compound & symmetry & method & mean atomic volume [Å³/atom] & expt. \\
\hline
LaPt$_3$Zn$_2$ & P6/mmm, no. 191 & r²SCAN & 18.0 & - \\
barium nickel tantalate & P-3m1, no. 164 & r²SCAN & 13.6 & volume 13.53 Å³/atom (diffraction) \\
Nb3Mo2Ru & P4/mmm & r²SCAN & 16.4 & - \\
InGeTe & R-3m, no. 166 & r2SCAN+rVV10 & 31.1 & - \\
SrBi$_3$Fe$_3$TiO$_{12}$ & R3, no. 146 & r2SCAN+U & 12.4 & - \\
Nd$_2$Ni$_2$Rh & Cmce, no. 64 & r²SCAN & 19.1 & - \\
orthorhombic Pd2SmSi & No. 62 & r²SCAN & 18.1 & - \\
SrGeSe2 & P21/c & r²SCAN & 28.5 & - \\
Y2Ge2O7 & C2/m & r²SCAN & 14.2 & Y2Ge2O7 (P41212): volume 13.02 Å³/atom (diffraction) \\
WTe4Cl6 & C2/c & r2SCAN+rVV10 & 29.8 & volume 29.82 Å³/atom (diffraction) \\
PrSc$_{11}$Al$_{12}$N$_{24}$ & Pm, no. 6 & HSE & 12.4 & - \\
SrZnSiS$_4$ & Ama2, no. 40 & HSE & 23.3 & - \\